Computed values

KPN2 (Fd-3m) / HSE06 / computed smallest valence-to-conduction band gap at the same k-point 3.918 eV
MgCdZn2O4 (I-4m2) / r2SCAN+D3(BJ) / computed smallest valence-to-conduction band gap at the same k-point 2.752 eV
rutile-type silicon dioxide / B1WC / computed smallest valence-to-conduction band gap at the same k-point 7.318 eV; vs measured: optical gap = 8.75 eV (single crystal, 290 K, optical absorption threshold)
scandium yttrium nitride (Sc5YN6) (P-3m1) / HSE06 / computed smallest valence-to-conduction band gap at the same k-point 1.873 eV
Ga3Al4P6As (R3m) / HSE06 / computed smallest valence-to-conduction band gap at the same k-point 2.356 eV / hole effective mass (harmonic mean over directions) 0.294 m_e
CdSe (R3m), on the lattice of CdS / HSE06 / computed smallest valence-to-conduction band gap at the same k-point 1.887 eV; vs measured: unstrained CdSe (hexagonal, P63mc): band gap = 1.7 eV
GaSF (R3m), external pressure of 2 GPa / HSE06+D3 / computed smallest valence-to-conduction band gap at the same k-point 4.710 eV
As2SSe2 (R-3m), -3% biaxial strain parallel to (0001) / r2SCAN+D3(BJ) / computed smallest valence-to-conduction band gap at the same k-point 0.826 eV
sinoite (disilicon dinitride oxide), applied [001]–[100] shear of +2.25% / HSE06 / computed smallest valence-to-conduction band gap at the same k-point 6.570 eV
magnesium zinc telluride (MgZn5Te6) (P3m1), +1.6% biaxial strain in (10-10), no Poisson relaxation / GW (G₀W₀@PBEsol) / computed smallest valence-to-conduction band gap at the same k-point 1.992 eV
rubidium potassium magnesium arsenide (RbKMg2As2) (P4mm) / DD-RSH-CAM / computed smallest valence-to-conduction band gap at the same k-point 2.060 eV
Ba3HfSnPbO9 (P3m1), at the lattice parameters of Ba3HfTiSnO9 / mBJ / computed smallest valence-to-conduction band gap at the same k-point 3.643 eV
Ca2STe (P4/mmm) / r2SCAN+D3(BJ) / computed smallest valence-to-conduction band gap at the same k-point 2.219 eV
Ga4NP2Sb (Pmm2) / HISS+SOC (remark: doubtful) / computed smallest valence-to-conduction band gap at the same k-point 0.222 eV
In3BP3As (Amm2) / HSE06 / computed smallest valence-to-conduction band gap at the same k-point 0.740 eV
HfSn3S6Se2 (C2/m) / B3PW91 / computed smallest valence-to-conduction band gap at the same k-point 1.629 eV